BLYP predicts that zinc-blende BP [F-43m] (-2% biaxial strain in the (110) plane) has a V/N of 11.8 A^3/atom. As measured, unstrained BP (F-43m) has a volume of 11.68 Å³/atom (diffraction).